First-principles data

rhombohedral YSbSi<sub>2</sub>Se<sub>6</sub> [R3, no. 146] | rev-vdW-DF2 | V/N: 26.6 Å³/atom
Zr5Bi3O [P63/mcm] | PBEsol | V/N: 20.2 Å³/atom
rubidium palladium gold chloride (RbPdAuCl4) [P2_1/c, monoclinic] | r2SCAN | V/N: 28.3 Å³/atom
hexagonal silicon (Si) [P6<sub>2</sub>22, no. 180] | r2SCAN | V/N: 18.0 Å³/atom [expt.: Si (Fd-3m): volume 20.02 Å³/atom (diffraction)]
tetragonal Nb<sub>4</sub>Ti [I4/mmm, no. 139] | PBE | V/N: 17.9 Å³/atom
body-centered cubic sodium | r2SCAN | V/N: 37.7 Å³/atom [expt.: volume 37.98 Å³/atom (78 K, diffraction)]
orthorhombic IrOsYB2 [No. 22], spin-paired calculation | r2SCAN | V/N: 14.6 Å³/atom
orthorhombic VCaNaO<sub>4</sub> [Cmcm, no. 63] | r2SCAN+rVV10 | V/N: 13.7 Å³/atom [expt.: volume 13.80 Å³/atom (diffraction)]